DFT results

When Sc3AsTe2(010) (space group No. 15) (12.0 Å film) is calculated with HSE06, the calculated energy gap is 0.00 eV. When neutral antisite Se on the Sb sublattice (Se_Sb) (next to 1 Se and 5 Te) in a sheet of BiSbTe2Se (20-atom cell) is calculated with PBEsol+D3(BJ) (remark: doubtful), the work function Φ is 5.14 eV. We ran r2SCAN on Al5Ni3Pt2 (space group No. 10) and found that its shortest nearest-neighbor distance is 2.487 Å. When In substituting for Sn in TlSn2Br5 (space group Fmmm) (1 in 8) is calculated with r2SCAN+rVV10, the net spin magnetisation per cell is 1 μ_B and the highest spin moment of any atom is 0.353 μ_B. We ran EV93 on NiLaGeN(100) (space group No. 129) (5.7 Å film) and found that its DOS within ~0.2 eV of EF is 0.515 states/eV per atom. When Ga4CuAu3Sr2 (space group No. 21) is calculated with r2SCAN, the length of lattice vector a is 6.242 Å, the b is 6.278 Å and the lattice parameter c is 10.61 Å. We ran HSE06 on CuKH2 (space group No. 12) and found that its calculated lowest direct bandgap is 2.638 eV. We ran r2SCAN+rVV10 on MnLiF4(010) (space group No. 14) (11.6 Å film) (remark: doubtful: it includes the strain energy of another functional's geometry) and found that its surface formation energy is 0.62 J/m². We ran LDA on a (100) film of CrRh8 (about 8 Å thick ({110} on the underlying cubic axes), with Co for the outermost Rh) (remark: doubtful) and found that its DOS within ~0.2 eV of EF is 1.563 states/eV per atom, its spin polarization near the Fermi level is -23.23 % and its highest spin moment of any atom is 1.901 μ_B. When Si4CGe3(100) (space group No. 121) (7.9 Å film) is calculated with HSE06, the ionization potential (IP) is 5.00 eV. When Cd4SnGeO8 (space group C2/m) is calculated with RS-DDH, the calculated widest band gap in the vicinity of the Fermi level is 2.336 eV and the calculated HOMO-LUMO energy gap ΔEHL is 2.336 eV. When the (001) surface of WMo2Ge6 (space group Fmmm) (14.0 Å film) is calculated with r2SCAN, the work function Φ is 4.23 eV. When neutral antisite Nb on the Fe sublattice (Nb_Fe) in Fe4Nb5Si4 (space group No. 87) (26-atom cell, from the pure elements) is calculated with r2SCAN+rVV10 (remark: doubtful: the cells may be in different spin or electronic states, so their differences needn't come from the stated change), the ΔEf is 0.62 eV. We ran HSE12 on UBi2 (space group P4/nmm) (remark: not the ground state) and found that its calculated energy gap is 0.00 eV. In experiments on it, the band gap is 0 eV (a metal, no gap). When dizinc stannate(110) (space group No. 65) (4.8 Å film) is calculated with PBEsol, the surface formation energy is 0.48 J/m². When AuLa2(001) (space group No. 62) (14.1 Å film) is calculated with PBEsol, the work function Φ is 2.63 eV. We ran MS-B86bl on a neutral Ba vacancy defect (Vac_Ba) in Ag2Ba2AsSb (space group No. 187) (24-atom cell, from the pure elements) (remark: doubtful: it includes the strain energy of another functional's geometry) and found that its ΔEf is 3.77 eV. We ran PBEsol on a neutral Ga vacancy defect (Vac_Ga) (site 2 of 2) in Ga6Ag5Mg (space group No. 12) (36-atom cell, from the pure elements) (remark: doubtful) and found that its ΔEf is 0.50 eV. When NaCl-type mercuric telluride is calculated with PET-OMat-S (machine-learned potential), the bulk modulus B0 is 51 GPa. In the lab, HgTe (zincblende, F-43m) shows a bulk modulus of 42.3 GPa. We ran LDA on BiPd8Pt2(100) (space group No. 12) (20.7 Å film) and found that its work function Φ is 5.44 eV. We ran SCAN+rVV10 on Ti-site Ta (Ta_Ti) in Ti2ZrN4 (space group No. 63) (1 in 12) and found that its DOS within ~0.4 eV of EF is 0.067 states/eV per atom. When Sc substituting for Hf in Hf2Pt9Zn (space group P4/mmm) (1 in 8) is calculated with PBEsol, the DOS within ~0.4 eV of EF is 0.528 states/eV per atom. When Ga3AlPAs2Sb (space group No. 1) is calculated with HSE06, the average volume per atom is 23.6 Å³ per atom. We ran LDA on a free-standing 2D crystal of nickel dichloride (space group No. 186) (1 layer) and found that its conduction band minimum below the vacuum level is 5.86 eV. We ran r2SCAN+SOC on AuBaGe (space group No. 198) and found that its DOS within ~0.4 eV of EF is 0.461 states/eV per atom. We ran r2SCAN on Ni substituting for Co in delafossite PdCoO2 (space group R-3m) (1 in 7) and found that its length of lattice vector a is 2.836 Å, its lattice parameter c is 17.77 Å, its mean dopant-site bond length (CN = 6) is 1.948 Å and its ΔV_atom/V_atom is 0.798 %. We ran r2SCAN on Au2Cu8Si (space group C2/m) and found that its ΔEf is -0.03 eV per atom. When Ni5PdFe6(010) (space group No. 65) (15.9 Å film) is calculated with PBEsol, the DOS within ~0.2 eV of EF is 0.793 states/eV per atom, the spin polarization near the Fermi level is -50.29 % and the highest spin moment of any atom is 2.998 μ_B. We ran LDA on Al5PtCo4 (space group No. 123) and found that its DOS within ~0.2 eV of EF is 0.354 states/eV per atom. When the (100) surface of NaNpCO5 (space group Pmn21) (4.9 Å film) is calculated with HISS, the calculated energy gap is 4.76 eV. We ran SOGGA on a neutral Si-on-S antisite in Sc3SiS2 (space group Immm) (30-atom cell, from the pure elements) (remark: doubtful: it includes the strain energy of another functional's geometry) and found that its ΔEf is 2.72 eV. We ran PBEsol on a neutral Se vacancy defect (Vac_Se) (next to 2 Ti and 1 Zr) in a sheet of Ti3ZrSe8 (36-atom cell) and found that its work function Φ is 5.15 eV.